First-principles data

Task: estimate the PBE result for BeCd2Se2Te in No. 156.
Answer: elastic Debye temperature θD 211.7 K

Task: estimate the PET-OMat-S (machine-learned potential) result for rhombohedral Sb in R-3m (+2.4% biaxial strain in the (0001) plane, other dimensions held) (remark: without LO-TO splitting).
Answer: highest phonon wavenumber at q = 0 (without LO–TO splitting) 119 cm^-1
In the lab, unstrained Sb (rhombohedral beta-phase (grey arsenic type), R-3m) shows a highest zone-centre phonon of 149.2 cm⁻¹ (Raman spectroscopy).

Q: What does PBE give for TaNbN2 in No. 174 (uniaxial strain ε = -4.5% along [0001])?
A: The mean lateral strain ε_lat is 0.951 %.

Q: What does PBEsol+D3 give for layered α-LiAlO2 (+2.4% biaxial strain in (0001), no Poisson relaxation)?
A: The strain energy is 13.66 meV per atom and the avg. in-plane stress (+ = tension) is 10.91 GPa.

Task: estimate the r²SCAN result for Ta3VO10 in No. 6 (under biaxial strain of -0.8% in the (001) plane).
Answer: longest center-to-vertex distance in the V coordination polyhedron 1.749 Å and strain component in the direction normal to (001) 0.759 %

Task: estimate the PBE result for Cd8SSe4Te3 in No. 156 (under biaxial strain of +0.5% in the (0001) plane).
Answer: strain component in the direction normal to (0001) -0.417 %

Task: estimate the PET-MAD-S 1.6 (machine-learned potential) result for Rb4PtPdC4 in No. 164 (under biaxial strain of -1.5% in the (0001) plane) (remark: without LO-TO splitting).
Answer: highest phonon wavenumber at q = 0 (without LO–TO splitting) 1809 cm^-1

Q: What does r²SCAN give for PbSi4Ge5 in No. 119 (under biaxial strain of -1% in the (001) plane)?
A: The V/N is 23 Å3/atom.

Q: What does PBEsol+D3(BJ) give for In3NPAs in No. 44?
A: The lowest ω_opt(Γ) (< 0 if imaginary) is 40.32 cm^-1.

Task: estimate the LDA result for Pb2SnCd2S5 in No. 160.
Answer: calculated Eg (direct) 0.469 eV

Q: What does TPSS give for HfPtNi2Si4 in No. 6?
A: The near-Fermi-level density of states (DOS, window half-width ≈ 0.2 eV) is 0.360 states/eV per atom.

Task: estimate the rev-vdW-DF2 result for InB2N3 in No. 156.
Answer: ρ_calc 4.591 g/cm^3, average nearest-neighbor distance ⟨dNN⟩ 1.776 Å, lattice constant a 2.649 Å, lattice constant c 21.24 Å and avg. 1NN shell distance (In site) 2.282 Å

Q: What does vdW-DF-C09 give for In2SeS in No. 187 (under biaxial strain of +1% in the (0001) plane)?
A: The V/N is 28 Å3/atom.

Task: estimate the PBE result for Tl2Pb2CrO6 in I4/mmm.
Answer: V/N 15 Å3/atom

Task: estimate the r²SCAN result for Ag2PtF6 in P-3m1.
Answer: lowest ω_opt(Γ) (< 0 if imaginary) -101.1 cm^-1, mean high-frequency relative permittivity 3.658, orientationally averaged refractive index in the long-wavelength limit 1.913 and optical anisotropy Δn (ne − no) -0.043

Task: estimate the PBE result for SnGeSeTe in No. 25 (under biaxial strain of +1.5% in the (001) plane).
Answer: strain energy 3.414 meV per atom and avg. in-plane stress (+ = tension) 1.228 GPa

Task: estimate the BLYP result for NaScTi2O6 in I-42m.
Answer: calculated Eg (direct) 2.083 eV

Q: What does WC give for Ba2TiSnO6 in No. 123 (remark: doubtful)?
A: The directionally averaged hole effective mass (harmonic mean) is 1.104 m_0.

Q: What does PBE give for Pd2Te2SeS in Pm?
A: The lattice constant a is 4.960 Å, the unit cell dimension b is 3.911 Å, the lattice constant c is 6.769 Å, the ρ_calc is 7.321 g/cm^3, the average nearest-neighbor distance ⟨dNN⟩ is 2.571 Å and the β (conventional cell) is 90.07 °.

Q: What does r²SCAN give for LiVS2 in No. 12?
A: The maximum local spin moment is 1.747 μB.

Task: estimate the PBEsol result for Ni2In-type Rb2S in P63/mmc.
Answer: formation energy from the elements -1.0 eV atom⁻¹
As measured, Rb2S (Fm-3m) has a formation enthalpy of -83.2 kcal/mol (298 K).

Q: What does PBE+D3(BJ) give for W3MoSe6Te2 in No. 25?
A: The lattice constant a is 3.337 Å, the unit cell dimension b is 13.09 Å, the lattice constant c is 5.769 Å, the ρ_calc is 9.072 g/cm^3 and the average nearest-neighbor distance ⟨dNN⟩ is 2.565 Å.

Q: What does SevenNet-0 (machine-learned potential) give for Fe13Sn3 in No. 221?
A: The lowest ω_opt(Γ) (< 0 if imaginary) is -46.07 cm^-1.

Q: What does PBE give for AuAgIn2Sn6 in No. 5?
A: The V/N is 27 Å3/atom.